Calculated properties

crystal & symmetry & system & functional & magnetic moment [μB/atom] & lab value \\
\hline
NaGdO2 & I4_1/amd & biaxial ε∥ = +3%, (001) plane & DFT-PBE & 1.8 & - \\
MnFeNi6 & P4/mmm & - & SCAN & 1.4 & - \\
GdRu2Ge2 & I4/mmm & biaxial ε∥ = +1%, (001) plane & WC & 1.4 & unstrained GdRu2Ge2 (I4/mmm): saturation moment per atom = 1.4 μB (in a saturating field, 2 K, vibrating-sample magnetometry) \\
HfTiCr2N4 & P2/m & - & DFT-PBEsol & 0.5 & - \\
Rb2Bi2Co2O7 & C2/m & - & DFT (r2SCAN) & 0.0 & - \\
CrNbN2 & P4/mmm & spins alternating (001) planes & DFT-PBEsol & 0.0 & - \\
PtNi5 & P2/m & under uniaxial strain of +2.25% in the [010] direction & TPSS & 0.6 & - \\
Ba2LaRuO6 & P-1 & -1% uniaxial strain along [100] & DFT-PBEsol & 0.3 & - \\
Ba5V3Cr2O15 & Cm & - & DFT (r2SCAN) & 0.3 & - \\
Mg2IrNiO6 & P21/c & - & PBE+U & 0.1 & - \\
TaNbTiVO8 & Cm & - & HSEsol & 0.2 & - \\
Pd2NiCd & Pmm2 & in the ferromagnetic phase & LDA+SOC & 0.1 & - \\